Calculated properties

Within a learned potential, on a structure that the potential relaxed and DFT didn't, Zr3N4 in I-43d is found to have a volume by a learned potential, on a structure that it relaxed and DFT didn't of 10.84 Å³ per atom, a formation energy by a learned potential, on a structure that it relaxed and DFT didn't of -1.676 eV per atom and an energy above rivals by a learned potential, on a structure that it relaxed and DFT didn't of 17 meV per atom. Within a learned potential, on a structure that the potential relaxed and DFT didn't, Ba4CaAl2Bi in I4/mcm is found to have a volume by a learned potential, on a structure that it relaxed and DFT didn't of 39.88 Å³ per atom, a formation energy by a learned potential, on a structure that it relaxed and DFT didn't of -0.458 eV per atom and an energy above rivals by a learned potential, on a structure that it relaxed and DFT didn't of 38 meV per atom. When YSn3 (Pm-3m) is measured, the formation enthalpy is -209.2 kJ/mol (calorimetry). YSn$_{3}$ intermetallic in P6$_{3}$/mmc, no. 194 was studied in a learned potential, on a structure that the potential relaxed and DFT didn't, where its volume by a learned potential, on a structure that it relaxed and DFT didn't equals 25.32 Å³ per atom, its formation energy by a learned potential, on a structure that it relaxed and DFT didn't equals -0.443 eV per atom and its energy above rivals by a learned potential, on a structure that it relaxed and DFT didn't equals 90 meV per atom. Within a learned potential, on a structure that the potential relaxed and DFT didn't, LiSr2YS4 in Pnma is found to have a volume by a learned potential, on a structure that it relaxed and DFT didn't of 24.83 Å³ per atom, a formation energy by a learned potential, on a structure that it relaxed and DFT didn't of -2.267 eV per atom and an energy above rivals by a learned potential, on a structure that it relaxed and DFT didn't of 57 meV per atom.